- trigonal Cd<sub>2</sub>MnI<sub>6</sub> (P-31m), with the lattice vectors of Ca<sub>2</sub>MnI<sub>6</sub>: LDA highest spin magnetic moment among all atomic sites 4.300 Bohr magnetons
- tetragonal BeAu<sub>2</sub>Br<sub>4</sub> (I-42m): HSE06 theoretical electronic band gap 2.29 eV
- Hf2AlSi2 (Immm), -1.6% biaxial strain in the (010) plane: PET-MAD-S 1.6 (machine-learned potential) (remark: without LO-TO splitting) highest optical phonon frequency at Γ 459 cm⁻¹
- PbGe5 (P3m1): OFR2 electronic density of states near the Fermi level (within about 0.2 eV) 0.112 states/eV per atom
- trigonal SrMg<sub>2</sub>H<sub>6</sub> (P-31m): rSCAN theoretical electronic band gap 3.35 eV
- tetragonal Ba<sub>2</sub>Fe<sub>2</sub>OS<sub>2</sub>F<sub>2</sub> (I4/mmm): r2SCAN ΔH<sub>f</sub> -2.36 eV atom⁻¹
- orthorhombic TiMnMo (Imma): PBEsol cell volume per atom 14.3 Å^3/atom
- monoclinic Ba<sub>5</sub>SrTe<sub>2</sub>Se<sub>4</sub> (C2/m): r2SCAN reciprocal of the direction-averaged inverse hole effective mass 0.568 mₑ
- tetragonal TiSnO<sub>4</sub> (I4<sub>1</sub>/amd): PBEsol cell volume per atom 12.1 Å^3/atom
- Ag1 F6 Si1 (P-1): HSE06 theoretical electronic band gap 0.00 eV
- tetragonal ordered K<sub>1.5</sub>Na<sub>0.5</sub>Se (P-4m2): optB88-vdW (remark: doubtful) reciprocal of the direction-averaged inverse hole effective mass 3.073 mₑ
- tetragonal Sr<sub>4</sub>MgS<sub>5</sub> (I4/mmm): SOGGA11 average electron effective mass 0.45 mₑ
- orthorhombic Ti<sub>2</sub>Mo<sub>2</sub>C<sub>3</sub>N (Cmmm): r2SCAN electronic density of states near the Fermi level (within about 0.2 eV) 0.339 states/eV per atom
- monoclinic CuAgCdGeS<sub>2</sub>Te<sub>2</sub> (C2): mBJ theoretical E<sub>g</sub>^dir 0.560 eV
- cubic Pt (Fm-3m): SOGGA cell volume per atom 14.8 Å^3/atom [measured: volume 15.09 Å³/atom (diffraction)]
- rhombohedral CdPb<sub>3</sub>S<sub>3</sub>Se (R3m): PBEsol c<sub>13</sub> 49.82 GPa, c<sub>33</sub> 89.86 GPa, c<sub>44</sub> 34.56 GPa, polycrystalline Poisson's ratio ν (Hill average) 0.324, polycrystalline longitudinal sound velocity 3.568 km s⁻¹, S-wave velocity of the polycrystalline material 1.821 km s⁻¹
- Sc4Al3 (P6/mmm): PBEsol ΔH<sub>f</sub> -0.33 eV atom⁻¹
- rhombohedral ordered Ca<sub>2</sub>NBr<sub>0.5</sub>I<sub>0.5</sub> (R-3m): optB88-vdW reciprocal of the direction-averaged inverse hole effective mass 0.694 mₑ
- triclinic BeAl<sub>2</sub>Te<sub>2</sub>Se<sub>2</sub> (P1): PET-OMat-S (machine-learned potential) cell volume per atom 26.1 Å^3/atom
- PbF4 (I4/mmm), +1.5% biaxial strain in the (001) plane: PET-OMat-S+D3(BJ) (machine-learned potential) energy relative to the unstrained structure 4.268 meV/atom, mean in-plane normal stress in the tension-positive convention 2.864 GPa
- trigonal Ga<sub>6</sub>P<sub>5</sub>Sb (P3m1): revM11 theoretical E<sub>g</sub>^dir 4.692 eV
- GaSiP (R3m): r2SCAN wavenumber of the lowest-lying optical phonon at the Brillouin zone centre (negative if imaginary) 74.18 cm⁻¹, average lattice thermal conductivity at 300 K 57.61 W/m·K, κ<sub>L</sub> perpendicular to c at 300 K 63.31 W/m·K, κ<sub>L</sub>,c(300 K) 46.20 W/m·K, average κ<sub>L</sub> at 300 K (isotopically pure) 60.26 W/m·K
- monoclinic Sr<sub>5</sub>MgS<sub>6</sub> (C2/m): r2SCAN theoretical density 3.491 g/cm3, average distance from each atom to its closest neighbor 2.872 Å, a 7.254 Å, cell parameter along the b axis 12.57 Å, unit cell dimension c 7.245 Å, β (conventional cell) 109.5 degrees
- AgInTe2 (I-42d), at 2 GPa: rMS-RPBEl cell volume per atom 32.7 Å^3/atom [measured: AgInTe2 (I-42d) at ambient pressure: volume 33.02 Å³/atom (diffraction)]